Simulation summary

Ti3Co5Al2 in P4/mmm, +2.4% biaxial strain in the (001) plane by PBEsol → unit-cell parameter a 2.978 Å, lattice parameter c 13.92 Å, D_calc 6.621 g/cc, mean nearest-neighbour (NN) spacing 2.514 Å, distance from titanium to the closest atom in its first coordination shell 2.499 Å, distance from Ti to its farthest first-shell neighbor 2.978 Å
AgCu8 in P-31m, uniaxial [1-100] strain of +1% by r2SCAN → unit-cell parameter a 4.510 Å, lattice parameter c 6.284 Å, D_calc 9.311 g/cc, mean nearest-neighbour (NN) spacing 2.514 Å, distance from silver to the closest atom in its first coordination shell 2.588 Å, distance from Ag to its farthest first-shell neighbor 2.624 Å
Ge2Bi2Te5 in Cm, under biaxial strain of +1.6% in the (100) plane by HSE06 → unit-cell parameter a 13.82 Å, b 6.231 Å, lattice parameter c 9.848 Å, D_calc 6.552 g/cc, mean nearest-neighbour (NN) spacing 2.836 Å, distance from bismuth to the closest atom in its first coordination shell 2.925 Å; vs lab value: unstrained Ge2Bi2Te5 (trigonal, P-3m1): density 7.244 g/cm³ (from X-ray cell)
InGaAs2 in Cmmm by r2SCAN → unit-cell parameter a 6.152 Å, b 14.84 Å, lattice parameter c 3.697 Å, D_calc 6.582 g/cc, mean nearest-neighbour (NN) spacing 2.814 Å, d_min(Ga–any atom) 2.856 Å
HgGa4As4S in R3m by HSE06 → unit-cell parameter a 4.032 Å, lattice parameter c 49.84 Å, D_calc 5.759 g/cc, mean nearest-neighbour (NN) spacing 2.436 Å, distance from mercury to the closest atom in its first coordination shell 2.554 Å, distance from Hg to its farthest first-shell neighbor 2.607 Å
PbCd3SSe3 in P3m1 by HSE06 → unit-cell parameter a 4.324 Å, lattice parameter c 15.02 Å, D_calc 5.553 g/cc, mean nearest-neighbour (NN) spacing 2.667 Å
Sr4PbO5 in I4 by PBEsol → unit-cell parameter a 8.108 Å, lattice parameter c 5.180 Å, D_calc 6.219 g/cc, mean nearest-neighbour (NN) spacing 2.456 Å
In7N2PAs4 in Imm2, under 4.5 GPa pressure by r2SCAN → unit-cell parameter a 4.030 Å, b 4.032 Å, lattice parameter c 38.84 Å, D_calc 6.117 g/cc, mean nearest-neighbour (NN) spacing 2.411 Å, distance from arsenic to the closest atom in its first coordination shell 2.550 Å
RuAg2O2F4 in C2/m, under biaxial strain of -3% in the (010) plane by r2SCAN → unit-cell parameter a 9.543 Å, b 5.902 Å, lattice parameter c 5.274 Å, D_calc 5.540 g/cc, mean nearest-neighbour (NN) spacing 1.925 Å, distance from fluorine to the closest atom in its first coordination shell 1.979 Å
Bi2Sb2SeTe5 in Cm by r2SCAN+D3(BJ) → unit-cell parameter a 7.445 Å, b 4.299 Å, lattice parameter c 20.60 Å, D_calc 6.994 g/cc, mean nearest-neighbour (NN) spacing 3.022 Å, conventional unit cell angle β 96.93 deg
δ-GaSe in P63mc, +1.2% uniaxial strain along [1-100] by HSE06+D3 → unit-cell parameter a 3.792 Å, lattice parameter c 32.69 Å, D_calc 4.889 g/cc, mean nearest-neighbour (NN) spacing 2.455 Å, distance from selenium to the closest atom in its first coordination shell 2.460 Å, distance from Se to its farthest first-shell neighbor 2.469 Å; vs lab value: unstrained GaSe (4-layer polytype, P63mc): a = 3.755, c = 31.99 Å (crystal structure determination); unstrained GaSe (hexagonal (lamellar)): density 5.01 g/cm³
Cs2FeBrF6 in I4/mmm, +2.4% uniaxial strain along [110] by r2SCAN → unit-cell parameter a 7.098 Å, lattice parameter c 8.050 Å, D_calc 4.223 g/cc, mean nearest-neighbour (NN) spacing 2.191 Å, distance from cesium to the closest atom in its first coordination shell 3.253 Å, distance from Cs to its farthest first-shell neighbor 3.549 Å
copper indium sulfide in Fdd2, I-4 ordering by r2SCAN → unit-cell parameter a 7.807 Å, b 7.808 Å, lattice parameter c 11.13 Å, D_calc 4.748 g/cc, mean nearest-neighbour (NN) spacing 2.355 Å; vs lab value: CuInS2 (chalcopyrite, I-42d): density 4.75 g/cm³
NbVS2Se2 in P-3m1, ferromagnetic order by rVV10 → unit-cell parameter a 3.409 Å, lattice parameter c 12.10 Å, D_calc 4.989 g/cc, mean nearest-neighbour (NN) spacing 2.512 Å
Y6AsBi3Sb2 in C2, +3% uniaxial strain along [100] by r2SCAN → unit-cell parameter a 7.832 Å, b 13.07 Å, lattice parameter c 7.529 Å, D_calc 6.768 g/cc, mean nearest-neighbour (NN) spacing 3.046 Å, distance from antimony to the closest atom in its first coordination shell 3.089 Å
HfZrTi2S4Se4 in C2/m, under 4 GPa pressure by r2SCAN+D3(BJ) → unit-cell parameter a 11.31 Å, b 7.054 Å, lattice parameter c 8.296 Å, D_calc 5.505 g/cc, mean nearest-neighbour (NN) spacing 2.480 Å, distance from selenium to the closest atom in its first coordination shell 2.537 Å
C7H6N4S in P-1 by r2SCAN+D3(BJ) → unit-cell parameter a 3.818 Å, b 8.582 Å, lattice parameter c 11.80 Å, D_calc 1.544 g/cc, mean nearest-neighbour (NN) spacing 1.228 Å
Y3CuO in P4/mbm by r2SCAN → unit-cell parameter a 6.514 Å, lattice parameter c 4.802 Å, D_calc 5.643 g/cc, mean nearest-neighbour (NN) spacing 2.496 Å
Hf2MnPt9 in P4/mmm, collinear AFM, moments changing sign from one (001) plane to the next by PBEsol → unit-cell parameter a 3.960 Å, lattice parameter c 11.81 Å, D_calc 19.44 g/cc, mean nearest-neighbour (NN) spacing 2.777 Å
TiNb2 in Cmcm, under biaxial strain of +2% in the (100) plane by r2SCAN → unit-cell parameter a 3.266 Å, b 13.36 Å, lattice parameter c 4.937 Å, D_calc 7.207 g/cc, mean nearest-neighbour (NN) spacing 2.719 Å, distance from titanium to the closest atom in its first coordination shell 2.780 Å
NbZrW2C4 in P2/m by r2SCAN → unit-cell parameter a 5.455 Å, b 3.160 Å, lattice parameter c 5.475 Å, D_calc 11.19 g/cc, mean nearest-neighbour (NN) spacing 2.206 Å
NbWRu2Rh2 in Imm2 by r2SCAN → unit-cell parameter a 4.980 Å, b 5.047 Å, lattice parameter c 7.192 Å, D_calc 12.58 g/cc, mean nearest-neighbour (NN) spacing 2.647 Å
CaCu2Al in P63/mmc by r2SCAN → unit-cell parameter a 4.218 Å, lattice parameter c 10.01 Å, D_calc 4.181 g/cc, mean nearest-neighbour (NN) spacing 2.568 Å
LiBi4Nb3O14 in C2/c by HSE06 → unit-cell parameter a 13.06 Å, b 7.686 Å, lattice parameter c 12.18 Å, D_calc 7.463 g/cc, mean nearest-neighbour (NN) spacing 1.976 Å, conventional unit cell angle β 101.6 deg; vs lab value: a = 13.035, b = 7.647, c = 12.217 Å (diffraction, on the paper's own axes)